The neutral point defect Pd_{Ag} in trigonal AgPd2Sn2 [P3m1] (30-atom supercell, elemental reference states) was studied in rev-vdW-DF2 (remark: doubtful: it includes the strain energy of another functional's geometry), where its defect formation enthalpy ΔHf equals -0.44 eV.

Within PBEsol, a film with its surfaces parallel to the (010) planes of Al2GaN3 (≈14-Å-thick layer, film plane {110} in the underlying cubic frame, outermost Al exchanged for Y) is found to have a computed energy band gap of 1.14 eV.

cubic Ba2O6SnZr [Fm-3m] was studied in MACE-MPA-0 (machine-learned potential), where its bulk modulus B0 equals 141 GPa.

The point defect Te_{P} in cubic In4N3P [P-43m] (substituted fraction x = 1/4) was studied in LDA (VWN), where its computed HOMO-LUMO gap equals 0.000 eV.

Within PBE, Sr2Hf2Pb2As [Cc] is found to have an electronic DOS in a window of about ±0.4 eV centered on the Fermi energy of 0.650 states/eV per atom.

Within PET-OMAD-S (machine-learned potential), tetragonal Br2Cl2Cs3Rb [I4/mmm] is found to have a G_VRH of 6.28 GPa, a Young's modulus (Voigt–Reuss–Hill average) of 16.20 GPa, a highest zone-center phonon frequency of the computed cell of 94.64 1/cm, an enthalpy of mixing ΔH_mix from the P4/mmm end members Cs2ClBr and Rb2ClBr of 3.032 meV atom⁻¹, a ν (Hill average) of 0.291 and a longitudinal wave velocity of the polycrystalline aggregate of 2.467 km/s.

GaAlPSb [P3m1] was studied in PBEsol, where its formation enthalpy equals -0.17 eV/atom.

Within r2SCAN, Janus SnSSe [P3m1] is found to have a directional harmonic mean hole mass ⟨1/mh*⟩⁻¹ of 0.692 m0.

The point defect Pb_{Ti} in rhombohedral N2TiZr [R-3m] (substituted fraction x = 1/7) was studied in PBE, where its electronic DOS in a window of about ±0.4 eV centered on the Fermi energy equals 0.362 states/eV per atom.

The (100) surface of orthorhombic BiFeI [Pmn2_1] (3.7 Å slab) was studied in PBE, where its electronic DOS in a window of about ±0.2 eV centered on the Fermi energy equals 1.054 states/eV per atom, its DOS spin polarization near EF equals -36.17 % and its largest single-site spin moment (m_max) equals 2.775 μB.

orthorhombic IrSiTa [Pnma] was studied in PBEsol, where its lattice constant a equals 6.366 Å, its b lattice parameter equals 3.777 Å and its c equals 7.257 Å. As measured, it has a = 6.381, b = 3.787, c = 7.268 Å (diffraction, on the paper's own axes).

rhombohedral Cd3SSe3Zn [R3m] was studied in PBE, where its lattice constant a equals 8.511 Å and its c equals 10.38 Å.

Within PBEsol, the neutral point defect Va_{Mg} (site 1 of 2) in tetragonal Mg2N4SiSn [I-4] (32 atoms/cell) is found to have an average outward displacement of the defect's nearest neighbors of 0.186 Å and a maximum atomic displacement in the host lattice of 0.188 Å.

Within PBE, orthorhombic CMoW [Pna2_1] is found to have a formation enthalpy of -0.15 eV/atom.

Within EAM (force field), Ni2Cu2Al3 [C2/m] is found to have a G_VRH of 24.89 GPa and a Young's modulus (Voigt–Reuss–Hill average) of 67.83 GPa.

tetragonal HfO8TiZr2 [I-4] was studied in r2SCAN, where its lattice constant a equals 5.027 Å and its c equals 10.44 Å.

An atomically thin sheet of monoclinic CrNbS4 [Cm] (2-layer slab) was studied in PBE+D3(BJ), where its cleaving energy equals 0.58 J/m^2.

rhombohedral lithium antimonate [R-3] was studied in PBEsol, where its volume equals 11.4 Å³ per atom. In experiments on LiSbO3 (Pnna), the volume is 10.78 Å³/atom (diffraction).

Within PBE, the point defect W_{Cu} in fcc copper (substituted fraction x = 1/27) is found to have an electronic DOS in a window of about ±0.4 eV centered on the Fermi energy of 0.463 states/eV per atom.

An atomically thin sheet of rhombohedral bismuth triiodide (2-layer slab) was studied in PBE+D3(BJ), where its cleaving energy equals 0.21 J/m^2.

L12 Pt3Ti [Pm-3m] was studied in PBEsol, where its formation enthalpy equals -0.88 eV/atom.

The (001) surface of B1 calcium sulfide (5.6 Å slab) was studied in HSE06, where its computed direct band gap equals 3.790 eV. When bulk CaS (NaCl type, Fm-3m) is measured, the smallest direct gap is 5.34 eV (single crystal, 2 K, direct gap at X point).

The (100) surface of In2GaP3 [Imm2] (4.0 Å film) was studied in PW91 (remark: doubtful: it includes the strain energy of another functional's geometry), where its specific surface energy equals 0.54 J/m^2.

Within PBE, a neutral La-on-Mg antisite in Mg3La3TlGa2 [P3] (27-atom cell) (remark: doubtful: the moment doesn't fit the electron count, so bands are partly filled on this k-mesh) is found to have a total spin moment ms of the cell of 0.677 μB and a largest single-site spin moment (m_max) of 0.055 μB.

RhSb3 [Im-3] was studied in r2SCAN, where its lattice constant a equals 9.309 Å, its volumetric mass density equals 7.711 g/cm3, its average nearest-neighbour interatomic distance equals 2.627 Å and its shortest nearest-neighbor distance equals 2.627 Å. In experiments on RhSb3 (Im-3), a = 9.23 Å (CoAs3 type) and the density is 7.9 g/cm³ (skutterudite, 298 K, X-ray density).

Within LDA, a film with its surfaces parallel to the (11-20) planes of AsGa2Sb (≈8-Å-thick layer, film plane {110} in the underlying cubic frame, outermost As exchanged for P) is found to have an electron affinity χ of 4.24 eV.

The (101) surface of CuAl2-type NiTa2 [I4/mcm] (7.7 Å slab) was studied in EAM (force field), where its specific surface energy equals 2.28 J/m^2.

hexagonal CoNiPd2 [P-6m2] was studied in r2SCAN, where its electronic DOS in a window of about ±0.4 eV centered on the Fermi energy equals 1.025 states/eV per atom, its DOS spin polarization near EF equals -72.35 % and its largest single-site spin moment (m_max) equals 2.170 μB.

Within PET-MAD-S 1.6 (machine-learned potential), the (111) surface of cubic cesium hexabromoselenate [Fm-3m] (18.5 Å slab) is found to have a specific surface energy of 0.08 J/m^2.

The (001) surface of monoclinic magnesium titanate [C2/m] (17.8 Å slab) was studied in r2SCAN, where its electron affinity χ equals 5.89 eV.

Within PET-OMat-S (machine-learned potential), Pt3Te4S2 [R3] is found to have a formation enthalpy of -0.35 eV/atom.

The (110) surface of cubic lanthanum hexaboride [Pm-3m] (8.8 Å slab) was studied in LDA, where its workfunction equals 5.09 eV. Experiment gives it a work function of 2.5 eV (single crystal, (110) face, 298 K, clean, photoelectron spectroscopy).